Calculated properties

G₀W₀@r2SCAN run on Ga2O3 (R-3m, #166) finished: one-shot GW band gap = 3.15 eV [experiment: Ga2O3 (β, C2/m): band gap 4.6 eV]
r²SCAN run on double perovskite Ba2NiMoO6 finished: maximum local magnetic moment = 1.66 μ_B, magnetic polarization J = 0.00 T, energy advantage of parallel spin alignment over the best alternative arrangement = -27 meV per magnetic atom [experiment: ordered moment 2.04 μB (for Ni, neutron powder diffraction)]